Simulation summary

Experimentally, ZnSe (F-43m) has a linear thermal expansion coefficient of 7.1 10⁻⁶/K (sphalerite). r2SCAN predicts that zinc-blende ZnSe (space group F-43m) has a mean linear thermal expansivity at 100 K of 4.0 ppm/°C, a mean linear thermal expansivity at 200 K of 7.1 ppm/°C, a mean linear thermal expansivity at room temperature of 7.9 ppm/°C, a mean linear thermal expansivity at 400 K of 8.2 ppm/°C, a mean linear thermal expansivity at 500 K of 8.3 ppm/°C and a mean linear thermal expansivity at 700 K of 8.5 ppm/°C.
r2SCAN predicts that Be2Ge2AsP3 (space group C2) has a mean linear thermal expansivity at 1000 K of 7.4 ppm/°C and a mean linear thermal expansivity at 1300 K of 7.5 ppm/°C.
r2SCAN gives TaW3 (space group Fm-3m) a mean linear thermal expansivity at 1000 K of 4.9 ppm/°C and a mean linear thermal expansivity at 1300 K of 4.9 ppm/°C.
r2SCAN+rVV10 predicts that chalcopyrite InGaSb2 has a mean linear thermal expansivity at 1000 K of 6.7 ppm/°C and a mean linear thermal expansivity at 1300 K of 6.7 ppm/°C.
r2SCAN gives monoclinic lanthanum vanadate a mean linear thermal expansivity at 1000 K of 9.5 ppm/°C and a mean linear thermal expansivity at 1300 K of 9.6 ppm/°C.
r2SCAN gives BaSr3O4 (space group Cmmm) a mean linear thermal expansivity at 1000 K of 14.5 ppm/°C.
r2SCAN gives Nb4O5 (space group P42/nmc) a mean linear thermal expansivity at 1000 K of 7.0 ppm/°C and a mean linear thermal expansivity at 1300 K of 7.1 ppm/°C.
r2SCAN predicts that wurtzite-derived Zn3WN4 has a mean linear thermal expansivity at 100 K of 1.5 ppm/°C, a mean linear thermal expansivity at 200 K of 3.9 ppm/°C, a mean linear thermal expansivity at room temperature of 5.3 ppm/°C, a mean linear thermal expansivity at 400 K of 6.1 ppm/°C, a mean linear thermal expansivity at 500 K of 6.5 ppm/°C and a mean linear thermal expansivity at 700 K of 6.9 ppm/°C.
r2SCAN predicts that damiaoite (PtIn2) has a mean linear thermal expansivity at 100 K of 9.3 ppm/°C, a mean linear thermal expansivity at 200 K of 11.2 ppm/°C, a mean linear thermal expansivity at room temperature of 11.6 ppm/°C, a mean linear thermal expansivity at 400 K of 11.8 ppm/°C, a mean linear thermal expansivity at 500 K of 11.9 ppm/°C and a mean linear thermal expansivity at 700 K of 12.0 ppm/°C.
r2SCAN gives double perovskite strontium aluminum tantalate a mean linear thermal expansivity at 1000 K of 9.4 ppm/°C and a mean linear thermal expansivity at 1300 K of 9.5 ppm/°C.
r2SCAN gives thiospinel CoRh2S4 a mean linear thermal expansivity at 100 K of 2.1 ppm/°C, a mean linear thermal expansivity at 200 K of 4.7 ppm/°C, a mean linear thermal expansivity at room temperature of 5.7 ppm/°C, a mean linear thermal expansivity at 400 K of 6.1 ppm/°C, a mean linear thermal expansivity at 500 K of 6.3 ppm/°C and a mean linear thermal expansivity at 700 K of 6.5 ppm/°C.
r2SCAN predicts that ScGa7N8 (space group Cm) has a mean linear thermal expansivity at 1300 K of 6.1 ppm/°C.
r2SCAN predicts that Ca2Al2O5 (space group Ima2) has a mean linear thermal expansivity at 100 K of 4.1 ppm/°C, a mean linear thermal expansivity at 200 K of 7.9 ppm/°C, a mean linear thermal expansivity at room temperature of 9.8 ppm/°C, a mean linear thermal expansivity at 400 K of 10.7 ppm/°C, a mean linear thermal expansivity at 500 K of 11.3 ppm/°C and a mean linear thermal expansivity at 700 K of 11.9 ppm/°C.
r2SCAN gives yttrium nickel borocarbide (space group I4/mmm) a mean linear thermal expansivity at 200 K of 6.3 ppm/°C, a mean linear thermal expansivity at room temperature of 7.8 ppm/°C, a mean linear thermal expansivity at 400 K of 8.5 ppm/°C, a mean linear thermal expansivity at 500 K of 9.0 ppm/°C, a mean linear thermal expansivity at 700 K of 9.5 ppm/°C and a mean linear thermal expansivity at 1000 K of 9.9 ppm/°C.
Measurements on YC2 (I4/mmm) find a linear thermal expansion coefficient of 11.1 10⁻⁶/K (298 K). r2SCAN gives tetragonal YC2 (space group I4/mmm) a mean linear thermal expansivity at 100 K of 4.9 ppm/°C, a mean linear thermal expansivity at 200 K of 8.6 ppm/°C, a mean linear thermal expansivity at room temperature of 10.1 ppm/°C, a mean linear thermal expansivity at 400 K of 10.8 ppm/°C, a mean linear thermal expansivity at 500 K of 11.2 ppm/°C and a mean linear thermal expansivity at 700 K of 11.6 ppm/°C.
When LaNiO3 (R-3c) is measured, the linear thermal expansion coefficient is 13.7 10⁻⁶/K (polycrystal, 56.5% dense, 298 to 1223 K, dilatometry in air). r2SCAN+U gives LaNiO3 (space group R-3c) a mean linear thermal expansivity at 100 K of 4.9 ppm/°C, a mean linear thermal expansivity at 200 K of 8.7 ppm/°C, a mean linear thermal expansivity at room temperature of 10.4 ppm/°C, a mean linear thermal expansivity at 400 K of 11.2 ppm/°C, a mean linear thermal expansivity at 500 K of 11.6 ppm/°C and a mean linear thermal expansivity at 700 K of 12.1 ppm/°C.
r2SCAN+U predicts that Ca5VO6 (space group C2/m) has a mean linear thermal expansivity at 100 K of 4.0 ppm/°C, a mean linear thermal expansivity at 200 K of 9.1 ppm/°C, a mean linear thermal expansivity at room temperature of 11.1 ppm/°C, a mean linear thermal expansivity at 400 K of 11.9 ppm/°C, a mean linear thermal expansivity at 500 K of 12.4 ppm/°C and a mean linear thermal expansivity at 700 K of 12.8 ppm/°C.
r2SCAN+rVV10 gives W2SeS3 (space group P-6m2) a mean linear thermal expansivity at 1000 K of 7.7 ppm/°C and a mean linear thermal expansivity at 1300 K of 7.8 ppm/°C.
r2SCAN gives Sn7GeO16 (space group Immm) a mean linear thermal expansivity at 1000 K of 5.8 ppm/°C and a mean linear thermal expansivity at 1300 K of 5.9 ppm/°C.
In experiments on Ni3V2O8 (Cmce), the linear thermal expansion coefficient is 8 10⁻⁶/K (295 K). r2SCAN+U predicts that kagome-staircase nickel orthovanadate has a mean linear thermal expansivity at 100 K of 2.4 ppm/°C, a mean linear thermal expansivity at 200 K of 5.5 ppm/°C, a mean linear thermal expansivity at room temperature of 7.1 ppm/°C, a mean linear thermal expansivity at 400 K of 7.9 ppm/°C, a mean linear thermal expansivity at 500 K of 8.3 ppm/°C and a mean linear thermal expansivity at 700 K of 8.8 ppm/°C.
Experimentally, Co (Fm-3m) has a linear thermal expansion coefficient of 12.3 10⁻⁶/K (β (fcc), polycrystal, 293 K, β-phase retained at room temperature). r2SCAN predicts that cobalt (space group Fm-3m) has a mean linear thermal expansivity at 100 K of 4.6 ppm/°C, a mean linear thermal expansivity at 200 K of 7.7 ppm/°C, a mean linear thermal expansivity at room temperature of 8.5 ppm/°C, a mean linear thermal expansivity at 400 K of 8.9 ppm/°C, a mean linear thermal expansivity at 500 K of 9.0 ppm/°C and a mean linear thermal expansivity at 700 K of 9.1 ppm/°C.
r2SCAN gives Ba2ZnGe2OS6 (space group P-421m) a mean linear thermal expansivity at 1000 K of 11.5 ppm/°C.
r2SCAN predicts that WRu7 (space group P-6m2) has a mean linear thermal expansivity at 100 K of 3.6 ppm/°C, a mean linear thermal expansivity at 200 K of 5.5 ppm/°C, a mean linear thermal expansivity at room temperature of 6.1 ppm/°C, a mean linear thermal expansivity at 400 K of 6.3 ppm/°C, a mean linear thermal expansivity at 500 K of 6.4 ppm/°C and a mean linear thermal expansivity at 700 K of 6.6 ppm/°C.
r2SCAN gives LaFe2P2 (space group I4/mmm) a mean linear thermal expansivity at 1000 K of 11.9 ppm/°C.
r2SCAN gives Sc2AsTe (space group P63/mmc) a mean linear thermal expansivity at 100 K of 7.0 ppm/°C, a mean linear thermal expansivity at 200 K of 10.3 ppm/°C, a mean linear thermal expansivity at room temperature of 11.2 ppm/°C, a mean linear thermal expansivity at 400 K of 11.6 ppm/°C, a mean linear thermal expansivity at 500 K of 11.8 ppm/°C and a mean linear thermal expansivity at 700 K of 12.0 ppm/°C.
r2SCAN+rVV10 gives HgCdTe2 (space group P3m1) a mean linear thermal expansivity at 1000 K of 4.0 ppm/°C and a mean linear thermal expansivity at 1300 K of 4.0 ppm/°C.
r2SCAN predicts that Fe15Ir (space group Pm-3m) has a mean linear thermal expansivity at 100 K of 5.9 ppm/°C, a mean linear thermal expansivity at 200 K of 9.8 ppm/°C, a mean linear thermal expansivity at room temperature of 11.0 ppm/°C, a mean linear thermal expansivity at 400 K of 11.5 ppm/°C, a mean linear thermal expansivity at 500 K of 11.8 ppm/°C and a mean linear thermal expansivity at 700 K of 12.2 ppm/°C.
r2SCAN gives Zn2Ge3O8 (space group P4332) a mean linear thermal expansivity at 100 K of 1.4 ppm/°C, a mean linear thermal expansivity at 200 K of 3.7 ppm/°C, a mean linear thermal expansivity at room temperature of 5.3 ppm/°C, a mean linear thermal expansivity at 400 K of 6.1 ppm/°C, a mean linear thermal expansivity at 500 K of 6.6 ppm/°C and a mean linear thermal expansivity at 700 K of 7.1 ppm/°C.
r2SCAN gives rh-indium oxide a mean linear thermal expansivity at 1000 K of 8.0 ppm/°C and a mean linear thermal expansivity at 1300 K of 8.1 ppm/°C.
r2SCAN gives Al5C3N (space group P63/mmc) a mean linear thermal expansivity at 100 K of 2.0 ppm/°C, a mean linear thermal expansivity at 200 K of 4.7 ppm/°C, a mean linear thermal expansivity at room temperature of 6.5 ppm/°C, a mean linear thermal expansivity at 400 K of 7.6 ppm/°C, a mean linear thermal expansivity at 500 K of 8.2 ppm/°C and a mean linear thermal expansivity at 700 K of 8.8 ppm/°C.
Experimentally, CaAl2O4 (P21/c) has a linear thermal expansion coefficient of 6.5 10⁻⁶/K (273 to 1073 K). r2SCAN predicts that monocalcium aluminate (space group P21/m) has a mean linear thermal expansivity at 100 K of 2.2 ppm/°C, a mean linear thermal expansivity at 200 K of 5.8 ppm/°C, a mean linear thermal expansivity at room temperature of 7.8 ppm/°C, a mean linear thermal expansivity at 400 K of 8.9 ppm/°C, a mean linear thermal expansivity at 500 K of 9.5 ppm/°C and a mean linear thermal expansivity at 700 K of 10.1 ppm/°C.
r2SCAN predicts that MgCu2-type HfMo2 has a mean linear thermal expansivity at 100 K of 3.3 ppm/°C, a mean linear thermal expansivity at 200 K of 4.7 ppm/°C, a mean linear thermal expansivity at room temperature of 5.0 ppm/°C, a mean linear thermal expansivity at 400 K of 5.2 ppm/°C, a mean linear thermal expansivity at 500 K of 5.3 ppm/°C and a mean linear thermal expansivity at 700 K of 5.3 ppm/°C.